Simulation summary

* Ta2F (Fmmm), neutral Ta vacancy, 36-atom cell, Ta-rich: r²SCAN+rVV10 (remark: doubtful: it includes the strain energy of another functional's geometry) defect formation enthalpy ΔHf 1.52 eV
* CdHg2Te3(010) slab (Imm2), 13.8 Å film: PBEsol surface formation energy 0.18 J/m2
* Pb2SiGeO8 (Pm): r²SCAN+D3(BJ) (remark: doubtful: it includes the strain energy of another functional's geometry) formation enthalpy -1.54 eV per atom
* Sn2PtS2Se4 (Cm), sheet, 2 layers: PBE+D3(BJ) energy of cleavage 0.41 J/m2
* BiInI2Br4 (P1), freestanding sheet, 2 layers: rVV10 calculated electronic band gap 1.96 eV
* ScGaAl2N4 (Pm): LDA formation enthalpy -1.50 eV per atom
* InGaO3 (R3c): PBEsol calculated electronic band gap 1.67 eV [measured: InGaO3 (β-Ga2O3 type, C2/m): band gap 3.3 eV (approximate)]
* ZrSSe (P1), In_Zr defect (next to 3 S and 3 Se), 1 in 12: LDA calculated largest Eg near the Fermi energy 0.503 eV, calculated highest occupied to lowest unoccupied eigenvalue gap 0.000 eV [measured: undoped ZrSSe (alloy, P-3m1): band gap 1.32 eV (optical absorption)]
* h-BN-type magnesium oxide(11-20) slab, 7.0 Å film: PBE (remark: doubtful: it includes the strain energy of another functional's geometry) surface formation energy 1.12 J/m2 [measured: MgO (phase not stated): surface energy 1.2 J/m² (single crystal, effective cleavage initiation energy, approximate mean, precracked and tested at 77 K, double-cantilever beam cleavage)]
* 4H-tin disulfide: LDA (VWN) calculated largest Eg near the Fermi energy 0.874 eV, calculated highest occupied to lowest unoccupied eigenvalue gap 0.874 eV [measured: band gap 2.22 eV (4-layer polytype, optical absorption)]
* HfZrS2Se2 (P-3m1), As substituting for Se, 1 in 8: PET-MAD-S 1.6+D3(BJ) (machine-learned potential) substitution energy 2.18 eV
* Cd3Br4Cl2 (P-1), freestanding sheet, 1 layer: rev-vdW-DF2 (remark: doubtful) mh* (harmonic average over directions) 1.428 m₀
* ordered Mg0.5Hg0.5S (P-4m2), Al_Hg defect, 1 in 8: r²SCAN+SOC (remark: doubtful: it includes the strain energy of another functional's geometry) substitution energy -1.35 eV
* TiCd(100) slab (P4/nmm), 5.7 Å film: PBE D(E) averaged from about 0.2 eV below to about 0.2 eV above EF 1.227 states/eV per atom
* La2Ni2In(100) slab (P4/mbm), 11.3 Å film: PBEsol E_vac − EF 2.72 eV
* γ′-TaCo3: PBEsol atomic volume 11.5 Å³/atom [measured: volume 12.36 Å³/atom (diffraction)]
* Hf2ZrCN2 (Imm2), under -1% of biaxial strain in the (001) plane (on the ordered crystal's own axes): LDA lattice parameter a 3.170 Å, b-axis lattice constant 4.474 Å, lattice parameter c 9.681 Å
* ZrSnS4 (P2/m), freestanding sheet, 2 layers: PBE+D3(BJ) electron affinity 6.33 eV
* ordered GaSe0.5S0.5 (P63mc), P_S defect, under -1.5% of biaxial strain in the (0001) plane, 1 in 8: PBE+D3(BJ) lattice parameter a 3.625 Å, lattice parameter c 15.55 Å, mean dopant-site bond length (CN = 3) 2.307 Å, atomic volume change ΔΩ/Ω0 -1.941 %
* Cu (copper), (001)-oriented film, about 7 Å thick, with Ru for the outermost Cu: r2SCAN E_vac − EF 5.32 eV
* ordered Ta0.2Nb0.8N (P-6m2), neutral V_Nb defect (site 1 of 2), 40-atom cell, from the pure elements: PET-OMAD-S (machine-learned potential) defect formation enthalpy ΔHf 3.00 eV
* HfTiN (Pmn21): PBEsol formation enthalpy -1.40 eV per atom
* orthorhombic magnesium germanium nitride(010) slab, 6.7 Å film: LDA electron affinity 3.86 eV
* TiWRu2(110) slab (P4/mmm), 10.4 Å film: r2SCAN D(E) averaged from about 0.2 eV below to about 0.2 eV above EF 0.863 states/eV per atom
* M'-type lutetium tantalate(010) slab, 5.4 Å film: PBEsol calculated minimum vertical band gap 4.599 eV
* Nb2CrMnP2 (Pmn21), (100) surface, 5.3 Å film: MACE-MPA-0 (machine-learned potential) surface formation energy 2.10 J/m2
* ordered Zr0.5Ti0.5Si2(001) slab (C2/m), 7.2 Å film: PBEsol surface formation energy 1.75 J/m2
* PbSnSe2Te (R3m), Br_Te defect, 1 in 7: rVV10 lattice parameter a 4.222 Å, lattice parameter c 29.46 Å, mean dopant-site bond length (CN = 3) 3.234 Å, atomic volume change ΔΩ/Ω0 0.048 %
* InTe (P63/mmc): PBE+D3(BJ) (remark: doubtful: the gap is so narrow that the bands may be inverted) mh* (harmonic average over directions) 0.096 m₀ [measured: InTe (tetragonal, I4/mcm): hole mass 0.26 m_e]
* TaNbN (P3m1): PBEsol C13 201.5 GPa, C33 447.5 GPa, C44 121.1 GPa, Poisson's ratio (Voigt–Reuss–Hill average) 0.290, polycrystalline longitudinal elastic wave velocity vl 6.099 km s⁻¹, polycrystalline shear wave velocity 3.314 km s⁻¹
* HfVS4 (Pc): PBEsol atomic volume 17.4 Å³/atom
* ordered Hf0.75Zr0.25O2(010) slab (Immm), 10.3 Å film: PBE surface formation energy 1.10 J/m2